First-principles data

Compound & Symmetry & System & observed & Method & Remark & Result \\
\hline
B$_{3}$NP$_{2}$ & Imm2 & +3% biaxial strain in the (100) plane & - & HSE06@PBE & - & calculated minimum direct band gap 1.614 eV \\
WMoS$_{2}$Se$_{2}$ & P3m1 & - & - & CHGNet 0.3.0+D3(BJ) (machine-learned potential) & - & V/N 19 Å³ per atom \\
InGa$_{2}$As$_{3}$ & P3m1 & +0.8% biaxial strain in the (10-10) plane & - & GFN1-xTB (tight binding) & - & lowest optical phonon frequency at Γ (imaginary shown as negative) 27.57 cm-1 \\
Cd$_{2}$Bi & P6/mmm & on the lattice of In2Bi & - & DFT-LDA & - & Fermi-surface average of v$_{F}$ 8.323 10⁵ m/s \\
AuGaCl$_{4}$ & C2/m & - & - & PBE+D3(BJ) & - & calculated electronic band gap 1.0 eV \\
Al2S2Se & P-3m1 & - & - & PBE+D3(BJ) & without LO-TO splitting & highest Γ-point phonon frequency 512 cm-1 \\
HfNbTi$_{2}$Si$_{4}$ & Pmmm & - & - & SCAN & - & electronic density of states near the Fermi level (within about 0.2 eV) 0.497 states/eV per atom \\
rocksalt PbTe & Fm$\bar{3}$m & - & volume = 33.73 Å³/atom (diffraction) & RPBE & - & V/N 37 Å³ per atom \\
HfGeSiO$_{6}$ & P2 & - & - & HSE06@PBE & - & calculated electronic band gap 6.1 eV \\
CuGaF4 & Cmmm & - & - & PBE+D3 & - & V/N 13 Å³ per atom \\
Na$_{2}$Zn$_{3}$GeAs$_{4}$ & C222 & - & - & GGA-PBEsol & - & ρ 4.775 g cm⁻³; nearest-neighbor distance averaged over all atoms 2.670 Å; lattice parameter a 5.626 Å; b 13.48 Å; length of lattice vector c 5.636 Å; mean Na-site bond distance (CN = 20) 3.695 Å \\
Pb$_{2}$HfTiO$_{6}$ & R3m & - & - & GGA-PBEsol & - & lowest optical phonon frequency at Γ (imaginary shown as negative) -67.24 cm-1; average ε$_{∞}$ 6.896; directionally averaged long-wavelength refractive index 2.626; linear birefringence (e-ray index minus o-ray index) -0.072 \\
LiNO3 & R-3c & - & - & GGA-PBEsol & - & Voigt–Reuss–Hill shear modulus 28.68 GPa; Hill-averaged Young's modulus 70.63 GPa; Poisson's ratio (Hill) 0.231; speed of sound (longitudinal, polycrystalline) 5.819 km s⁻¹; speed of sound (shear waves, polycrystal) 3.440 km s⁻¹; Debye characteristic temperature from elastic data 536.7 K \\
SrLa & R$\bar{3}$m & - & - & AM05 & - & V/N 42 Å³ per atom \\
Fe2PtNi & Pmmm & +2.4% uniaxial strain along [010] & - & GGA-PBEsol & - & calculated electronic band gap 0.0 eV \\
BaCa$_{2}$PAs & P4mm & - & - & GGA-PBE & - & lowest optical phonon frequency at Γ (imaginary shown as negative) 33.89 cm-1; average ε$_{∞}$ 6.454; directionally averaged long-wavelength refractive index 2.541 \\
hexagonal close-packed Sn & - & at 3 GPa & Sn (I41/amd) at ambient pressure: volume = 27.06 Å³/atom (298 K, diffraction) & WC & - & V/N 25 Å³ per atom \\
TiGeSi$_{2}$O$_{8}$ & Imm2 & on the lattice of SnGeSi2O8 & - & r²SCAN & - & electron effective mass m* 1.51 m₀ \\
GaScN$_{2}$ & P$\bar{6}$m2 & - & - & PET-OMat-S (machine-learned potential) & - & V/N 13 Å³ per atom \\
GaAlSb2 & R3m & - & - & MACE-MPA-0 (machine-learned potential) & - & V/N 30 Å³ per atom \\
YF$_{3}$ & Pnma & +4.5% biaxial strain in the (001) plane & - & GGA-PBE & - & longest center-to-vertex distance in the Y coordination polyhedron 2.447 Å; strain perpendicular to the (001) plane -9.634 % \\
Cr$_{2}$Te$_{3}$ & R$\bar{3}$ & +2.4% uniaxial strain along [0001] & unstrained Cr2Te3 (P-31c): net moment = 0.8 μB/atom (from magnetisation measurements) & GGA-PBEsol & - & magnetization M 0.0 Bohr magnetons per atom \\
Ti$_{2}$GeSiO$_{8}$ & C2/m & - & - & LAK & - & calculated electronic band gap 1.7 eV \\
TiVO$_{4}$ & Pc & - & - & GGA-PBE & - & magnetization M 0.2 Bohr magnetons per atom \\
SnS$_{2}$ & Fd$\bar{3}$m & +2.25% biaxial strain in the (001) plane & - & PBE+D3(BJ) & - & V/N 24 Å³ per atom \\
WMoS2Te2 & P-6m2 & +0.75% shear strain between [11-20] and [0001] & - & r2SCAN+rVV10 & - & lowest optical phonon frequency at Γ (imaginary shown as negative) 24.16 cm-1 \\
TaSbO$_{5}$ & I4mm & - & - & GGA-PBEsol & - & electron effective mass m* 0.92 m₀ \\
HfVS$_{4}$ & P$\bar{3}$m1 & -3.6% biaxial strain in the (0001) plane & - & rev-vdW-DF2 & - & spin polarization near E$_{F}$ 15.75 %; mean in-plane stress (negative in compression) -6.071 GPa \\
Zn$_{3}$SeTe$_{2}$ & P3m1 & - & - & PET-OMAD-S (machine-learned potential) & - & heat of formation -0.5 eV atom⁻¹ \\
TiWNi$_{2}$Si$_{4}$ & P2/m & at 8 GPa & - & r²SCAN & - & electronic density of states near the Fermi level (within about 0.2 eV) 0.433 states/eV per atom \\
Ag$_{3}$Au$_{2}$InSn$_{2}$ & Pm & -0.8% uniaxial strain along [001] & - & GGA-PBEsol & - & electronic density of states near the Fermi level (within about 0.2 eV) 0.306 states/eV per atom; energy relative to the unstrained structure 0.031 meV/atom; uniaxial tensile stress (negative in compression) -0.175 GPa \\
Ti$_{3}$Si$_{3}$N$_{8}$ & Pm & - & - & GGA-PBE & doubtful & electron effective mass m* 1.37 m₀ \\